First-principles data

Formula  Symmetry  System  Functional  Remark  Result  experiment
HfCaF<sub>6</sub>  Fm-3m, No. 225  -  PBEsol  -  volume 19.0 Å³ per atom  -
delafossite AgInO2  R-3m  +1.2% uniaxial strain along [1-100]  HSE06  without LO-TO splitting  highest zone-center phonon frequency 614 cm⁻¹  unstrained AgInO2 (3-layer polytype, R-3m): highest zone-centre phonon 614 cm⁻¹ (powder, Raman)
Rb<sub>3</sub>FrTeSe  I2<sub>1</sub>2<sub>1</sub>2<sub>1</sub>, No. 24  -  PBEsol  -  mean electronic relative permittivity 3.643; long-wavelength refractive index (mean over directions) 1.909  -
Ti<sub>2</sub>HfO<sub>6</sub>  Cm, No. 8  -  HSE06  -  calculated band gap 3.98 eV  -
RuZr<sub>2</sub>HfN<sub>4</sub>  I4/mmm, No. 139  -  HSE06  -  calculated band gap 0.00 eV  -
Hg2ZnSeTe2  Imm2  -  Stillinger-Weber (force field)  -  bulk modulus 49 GPa  -
Cu<sub>2</sub>CaSiS<sub>2</sub>Se<sub>2</sub>  Fmm2, No. 42  -  r²SCAN  -  bulk modulus 64 GPa  -
Co<sub>2</sub>Si<sub>2</sub>Ge  P-3m1, No. 164  on the lattice of Co2Ga2Ge  r²SCAN  -  density of states within about 0.2 eV of the Fermi level 0.362 states/eV per atom; Drude plasma energy (mean over directions) 3.151 eV; Drude plasma energy (in the basal plane) 3.555 eV; Drude plasma energy (along c) 2.124 eV; resistivity times mean free path, ρλ (mean over directions) 20.46 10⁻¹⁶ Ω m²; resistivity times mean free path, ρλ (in the basal plane) 16.48 10⁻¹⁶ Ω m²  -
La<sub>2</sub>H<sub>2</sub>ClI<sub>3</sub>  P3m1, No. 156  -  rVV10  -  hole mass (harmonic mean over directions) 3.445 m_e; shear modulus (Hill average) 15.72 GPa; Young's modulus (Hill average) 39.46 GPa; elastic constant C11 74.32 GPa; elastic constant C12 20.13 GPa  -
TaAu2Al  P63/mmc  on the lattice of ZrAu2Al  PBEsol  -  calculated band gap 0.00 eV  -
CaSr<sub>2</sub>BN<sub>3</sub>  P4/mmm, No. 123  -  MACE-MPA-0 (machine-learned potential)  -  lowest optical phonon at the zone centre (negative if imaginary) -29.87 cm⁻¹  -
Cd<sub>2</sub>Mg<sub>2</sub>S<sub>3</sub>Se  P3m1, No. 156  -  HSE06  -  calculated smallest direct gap 2.354 eV  -
AgHg2ScSe3S  Cm  -  r2SCAN+rVV10  -  hole mass (harmonic mean over directions) 0.658 m_e  -
AlZnAu<sub>2</sub>Mg  P3m1, No. 156  -  PET-MAD-S 1.6 (machine-learned potential)  -  volume 18.0 Å³ per atom  -
ZrRu2Si  Fm-3m  at 6 GPa  r²SCAN  -  lowest optical phonon at the zone centre (negative if imaginary) 232.2 cm⁻¹; mean lattice thermal conductivity at 300 K 19.22 W/(m K); mean lattice thermal conductivity at 300 K with a single isotope of each element 22.06 W/(m K)  -
ZnHgSe<sub>2</sub>  P-4m2, No. 115  -  Stillinger-Weber (force field)  -  shear modulus (Hill average) 22.06 GPa; Young's modulus (Hill average) 58.72 GPa; elastic constant C11 97.59 GPa; elastic constant C12 35.95 GPa; elastic constant C13 44.11 GPa; elastic constant C33 79.34 GPa  -
Hg4As5P3  P1  -  HSE06  -  transverse speed of sound in a polycrystal 2.055 km/s; elastic Debye temperature 230.4 K  -
NbTiPb<sub>2</sub>O<sub>6</sub>  P4/mmm, No. 123  -  r²SCAN  -  lattice constant a 4.002 Å; lattice constant c 7.999 Å; density 8.443 g/cm³; mean distance to the nearest neighbour 2.140 Å; shortest distance from Nb to its first shell of neighbours 2.001 Å; longest distance from Nb to its first shell of neighbours 2.018 Å  -
BaCa<sub>4</sub>Te<sub>5</sub>  I4/mmm, No. 139  -  HSE06  -  calculated smallest direct gap 2.215 eV  -
K2NaInF6  I4/m  -  PBEsol  -  volume 15.6 Å³ per atom  -
La2PdNiSb2  P-6m2  -  PET-OMat-S (machine-learned potential)  -  bulk modulus 77 GPa  -
Ni<sub>2</sub>FeS<sub>4</sub>  C2/m, No. 12  -  PBEsol+DMFT  -  largest lasting moment of a d shell in the paramagnet 2.189 μB; largest instantaneous moment of a d shell 2.601 μB  -
InAgIrZr  F-43m, No. 216  -  TM  -  formation energy -0.39 eV per atom  -
MgCaRb<sub>2</sub>F<sub>6</sub>  Fm-3m, No. 225  at 3 GPa  PBEsol  -  lowest optical phonon at the zone centre (negative if imaginary) 67.74 cm⁻¹  -
AlSCl  P3m1, No. 156  +1% uniaxial strain along [1-100]  HSE06+D3  -  volume 24.1 Å³ per atom  -
CrLu<sub>2</sub>O<sub>6</sub>  I-42m, No. 121  +1.5% shear strain between [110] and [001]  DSH  -  calculated smallest direct gap 5.109 eV  -
V<sub>4</sub>Nb<sub>2</sub>N<sub>3</sub>  C2, No. 5  -  r2SCAN+rVV10  -  density of states within about 0.4 eV of the Fermi level 0.561 states/eV per atom  -
Ba2RuInO6  Fm-3m  -  PBEsol  not the ground state; doubtful: the gap is so narrow that the bands may be inverted  hole mass (harmonic mean over directions) 2.025 m_e  -
AlCuSO  P2/m, No. 10  -  r²SCAN  -  volume 13.1 Å³ per atom  -
AlCuNiTi  F-43m, No. 216  +0.5% biaxial strain in the (001) plane  vdW-DF-C09  -  volume 12.9 Å³ per atom  -
BiSnAu  F-43m, No. 216  -  rSCAN  doubtful  density of states within about 0.2 eV of the Fermi level 0.376 states/eV per atom  -
GaAl2N3  I4/mmm  -0.8% biaxial strain in the (001) plane  r²SCAN  -  calculated band gap 3.26 eV  GaAl2N3 (alloy, P63mc): band gap 4.87 eV (film, optical transmittance and reflectance)